{"compound": "MoPO₄", "space_group": "No. 63", "method": "r²SCAN+U", "maximum atomic magnetic moment μ_max [μB]": 1.76, "net magnetization [T]": 0.00, "energy of the lowest non-ferromagnetic order relative to the ferromagnetic state [meV per magnetic atom]": -26}
{"compound": "CoPd₅Ge₃", "space_group": "No. 38", "method": "DFT-r2SCAN", "maximum atomic magnetic moment μ_max [μB]": 2.00, "net magnetization [T]": 0.00, "magnitude of the spin polarisation of the Fermi-level density of states [%]": 0.00, "energy of the lowest non-ferromagnetic order relative to the ferromagnetic state [meV per magnetic atom]": -15}
{"compound": "HfCo₂Bi", "space_group": "No. 194", "method": "r²SCAN+rVV10", "maximum atomic magnetic moment μ_max [μB]": 1.44, "net magnetization [T]": 0.45, "magnitude of the spin polarisation of the Fermi-level density of states [%]": 48, "energy of the lowest non-ferromagnetic order relative to the ferromagnetic state [meV per magnetic atom]": 63}
{"compound": "Ni3Fe2TeO9", "space_group": "P3c1", "method": "r²SCAN+U", "maximum atomic magnetic moment μ_max [μB]": 3.98, "net magnetization [T]": 0.15, "energy of the lowest non-ferromagnetic order relative to the ferromagnetic state [meV per magnetic atom]": -89}
{"compound": "NiCo₂SnO₆", "space_group": "No. 146", "method": "r²SCAN+U+rVV10", "maximum atomic magnetic moment μ_max [μB]": 1.64, "net magnetization [T]": 0.24, "energy of the lowest non-ferromagnetic order relative to the ferromagnetic state [meV per magnetic atom]": 15}
{"compound": "MnZr₃N₅", "space_group": "No. 12", "method": "DFT-r2SCAN", "maximum atomic magnetic moment μ_max [μB]": 2.74, "net magnetization [T]": 0.00, "magnitude of the spin polarisation of the Fermi-level density of states [%]": 0.00, "energy of the lowest non-ferromagnetic order relative to the ferromagnetic state [meV per magnetic atom]": -128}
{"compound": "CsMn₂SbBr₂", "space_group": "No. 16", "method": "r²SCAN+rVV10", "maximum atomic magnetic moment μ_max [μB]": 4.40, "net magnetization [T]": 0.00, "magnitude of the spin polarisation of the Fermi-level density of states [%]": 67, "energy of the lowest non-ferromagnetic order relative to the ferromagnetic state [meV per magnetic atom]": -227}
{"compound": "LaNbSn₂", "space_group": "No. 63", "method": "DFT-r2SCAN", "maximum atomic magnetic moment μ_max [μB]": 0.13, "net magnetization [T]": 0.02, "magnitude of the spin polarisation of the Fermi-level density of states [%]": 7}
{"compound": "Ba₃Cu₂Ga", "space_group": "No. 164", "method": "DFT-r2SCAN", "remark": "the magnetic order is undecided", "maximum atomic magnetic moment μ_max [μB]": 0.03, "net magnetization [T]": 0.02, "magnitude of the spin polarisation of the Fermi-level density of states [%]": 10}
{"compound": "TmCrGe", "space_group": "Cmcm", "method": "DFT-r2SCAN", "remark": "4f moments left out", "maximum atomic magnetic moment μ_max [μB]": 3.24, "net magnetization [T]": 0.00, "magnitude of the spin polarisation of the Fermi-level density of states [%]": 0.00, "energy of the lowest non-ferromagnetic order relative to the ferromagnetic state [meV per magnetic atom]": -225}
{"compound": "FeCo₂Sn₃", "space_group": "No. 65", "method": "DFT-r2SCAN", "maximum atomic magnetic moment μ_max [μB]": 2.79, "net magnetization [T]": 0.00, "magnitude of the spin polarisation of the Fermi-level density of states [%]": 0.00, "energy of the lowest non-ferromagnetic order relative to the ferromagnetic state [meV per magnetic atom]": -17}
{"compound": "Ti2AsF", "space_group": "P4bm", "method": "r²SCAN+rVV10", "remark": "the magnetic order is undecided", "maximum atomic magnetic moment μ_max [μB]": 0.68, "net magnetization [T]": 0.09, "magnitude of the spin polarisation of the Fermi-level density of states [%]": 21, "energy of the lowest non-ferromagnetic order relative to the ferromagnetic state [meV per magnetic atom]": 2}
{"compound": "RuVO₄", "space_group": "No. 109", "method": "r²SCAN+U", "maximum atomic magnetic moment μ_max [μB]": 0.89, "net magnetization [T]": 0.19, "magnitude of the spin polarisation of the Fermi-level density of states [%]": 61}
{"compound": "CoRuO₃", "space_group": "No. 12", "method": "r²SCAN+U", "maximum atomic magnetic moment μ_max [μB]": 2.44, "net magnetization [T]": 0.00, "magnitude of the spin polarisation of the Fermi-level density of states [%]": 0.00, "energy of the lowest non-ferromagnetic order relative to the ferromagnetic state [meV per magnetic atom]": -26}
{"compound": "YPtCrO₅", "space_group": "No. 2", "method": "r²SCAN+U", "remark": "the magnetic order is undecided", "maximum atomic magnetic moment μ_max [μB]": 2.35, "net magnetization [T]": 0.10, "energy of the lowest non-ferromagnetic order relative to the ferromagnetic state [meV per magnetic atom]": -24}
{"compound": "FeInHf₂O₆", "space_group": "No. 7", "method": "r²SCAN+U", "maximum atomic magnetic moment μ_max [μB]": 3.42, "net magnetization [T]": 0.00, "energy of the lowest non-ferromagnetic order relative to the ferromagnetic state [meV per magnetic atom]": -27}
{"compound": "HfMnNiZn₂Ge₄", "space_group": "No. 38", "method": "DFT-r2SCAN", "remark": "the magnetic order is undecided", "maximum atomic magnetic moment μ_max [μB]": 3.47, "net magnetization [T]": 0.24, "magnitude of the spin polarisation of the Fermi-level density of states [%]": 11, "energy of the lowest non-ferromagnetic order relative to the ferromagnetic state [meV per magnetic atom]": 2}
{"compound": "LiBa₄MnWTeO₁₂", "space_group": "No. 164", "method": "r²SCAN+U", "maximum atomic magnetic moment μ_max [μB]": 4.23, "net magnetization [T]": 0.00, "energy of the lowest non-ferromagnetic order relative to the ferromagnetic state [meV per magnetic atom]": -8}
{"compound": "Ir₂VO₆", "space_group": "No. 136", "method": "DFT-r2SCAN", "maximum atomic magnetic moment μ_max [μB]": 0.94, "net magnetization [T]": 0.00, "energy of the lowest non-ferromagnetic order relative to the ferromagnetic state [meV per magnetic atom]": -6}
{"compound": "LaMnFeCrN4", "space_group": "P1", "method": "DFT-r2SCAN", "remark": "the magnetic order is undecided", "maximum atomic magnetic moment μ_max [μB]": 3.24, "net magnetization [T]": 0.08, "magnitude of the spin polarisation of the Fermi-level density of states [%]": 19}
{"compound": "YCo₄Al", "space_group": "No. 65", "method": "DFT-r2SCAN", "maximum atomic magnetic moment μ_max [μB]": 1.85, "net magnetization [T]": 0.00, "magnitude of the spin polarisation of the Fermi-level density of states [%]": 0.00, "energy of the lowest non-ferromagnetic order relative to the ferromagnetic state [meV per magnetic atom]": -26, "observed": "YCo4Al (alloy, P6/mmm): ordered moment = 1 μB (for Co, 2 K, powder neutron diffraction); YCo4Al (alloy, P6/mmm): saturation moment per atom = 0.7 μB (4 K, magnetisation to 9 T)"}
{"compound": "BaCr2SnS5", "space_group": "P-1", "method": "DFT-r2SCAN", "maximum atomic magnetic moment μ_max [μB]": 2.79, "net magnetization [T]": 0.00, "energy of the lowest non-ferromagnetic order relative to the ferromagnetic state [meV per magnetic atom]": -2}
{"compound": "LaFeSnO₅", "space_group": "No. 4", "method": "r²SCAN+U+rVV10", "maximum atomic magnetic moment μ_max [μB]": 3.97, "net magnetization [T]": 0.00, "energy of the lowest non-ferromagnetic order relative to the ferromagnetic state [meV per magnetic atom]": -86}
{"compound": "NiMoO₃", "space_group": "No. 11", "method": "r²SCAN+U", "remark": "the magnetic order is undecided", "maximum atomic magnetic moment μ_max [μB]": 1.68, "net magnetization [T]": 0.41, "energy of the lowest non-ferromagnetic order relative to the ferromagnetic state [meV per magnetic atom]": -26}